DFT results

Crystal	Space group	System	Theory	Remark	Result	observed
N1 V6	P-31m	constrained to the Ti6N lattice	r2SCAN-L	-	calculated energy band gap 0.00 eV	-
Bi1 Ca2 O1 Sb1 Sr2	I4mm	+2% uniaxial deformation along [001], cell otherwise fixed	PBEsol	-	minimum optical phonon frequency ω_min at the Γ point (imaginary modes negative) 61.83 cm-1	-
MoPAs	Cmc21	-1.5% biaxial strain in the (001) plane	BEEF-vdW	-	calculated energy band gap 0.00 eV	-
Cd1 Pb5 S2 Se4	P1	-	r2SCAN	without LO-TO splitting	top zone-centre optical mode 198 cm-1	-
YSc4InN6	P3m1	-	r2SCAN	-	E_form -1.74 eV atom⁻¹	-
ZnGePAs	R3m	at 4 GPa	LDA	without LO-TO splitting	top zone-centre optical mode 394 cm-1	-
MoPt2-type VPt2	-	ε_biax = +2% in the (001) plane	PBEsol	-	minimum optical phonon frequency ω_min at the Γ point (imaginary modes negative) 103.1 cm-1	-
Rb2MgZnSTe2	Cm	-	HSE06	-	calculated lowest direct bandgap 2.977 eV	-
C2 Si1 Ti2 W1	P63mc	-	PBEsol	-	volume per atom 11.6 A^3/atom	-
K3 Nb2 O8 Sc1	P-3m1	-	SCAN+rVV10	-	m_e* 1.02 m_0	-
S2 Sn1 Zn1	R3m	ε_biax = -0.75% in the (0001) plane	r2SCAN+rVV10	-	elastic strain energy 1.194 meV atom⁻¹; mean in-plane stress (negative in compression) -0.966 GPa	-
CdHg4Se5	I-4	-	PBEsol	-	G_VRH 14.45 GPa; Young's modulus (Voigt–Reuss–Hill average) 39.64 GPa; C11 67.04 GPa; C12 41.28 GPa; C13 46.45 GPa; C33 61.75 GPa	-
SrSnO3	Cmcm	-	r2SCAN	-	incompressibility 143 GPa	-
Li2 Pt1 S2	Cmc21	-	PBEsol	-	static k value 26.0	-
VTl2F4	I4/mmm	+2.4% biaxial strain in the (001) plane	PBEsol+SOC	-	magnetic moment per atom 0.42 Bohr magnetons per atom	-
Ge2 Sr1 Te3	P-3m1	constrained to the SrSn2Te3 lattice	r2SCAN	-	minimum optical phonon frequency ω_min at the Γ point (imaginary modes negative) -99.59 cm-1; mean clamped-ion dielectric constant 15.98; direction-averaged n(0) 3.998	-
Ca2 La1 N2	C2/m	-	PBEsol	-	average DOS within approximately ±0.4 eV of the Fermi level 0.229 states/eV per atom	-
CuInTe2 (copper indium telluride)	I-42d	-	PBEsol+D3	-	volume per atom 28.5 A^3/atom	volume = 29.33 Å³/atom (diffraction)
AuPdIn2	Pm	-	HSE06	-	E_form -0.42 eV atom⁻¹	-
Hg2 Se3 Zn1	Imm2	-	PBEsol	doubtful: two programs disagree under PBEsol	volume per atom 26.5 A^3/atom	-
Ba1 Co1 O6 Si1	P312	-	HSE06	not the ground state	minimum optical phonon frequency ω_min at the Γ point (imaginary modes negative) 92.26 cm-1	-
Ag1 Ga1 Pd1	P-6m2	-	PET-OMat-S (machine-learned potential)	-	C44 35.46 GPa; Poisson's ratio (Voigt–Reuss–Hill average) 0.357; longitudinal wave velocity of the polycrystalline aggregate 4.036 km s⁻¹; transverse sound velocity v_t of the polycrystalline aggregate 1.903 km s⁻¹; θ_D from the mean sound velocity 250.8 K	-
Ir1 O1 P1 Y1	P4/nmm	-	r2SCAN	-	ρ_ab (phonon-limited, 300 K) 30.21 uOhm cm; c-axis ρ_e-ph at 300 K 1096 uOhm cm; electron-phonon coupling strength λ 0.502; electron mean free path at 300 K 5.534 nm	-
Cd1 Mg1 Te2	R3m	-	MACE-MPA-0 (machine-learned potential)	-	E_form -0.69 eV atom⁻¹	-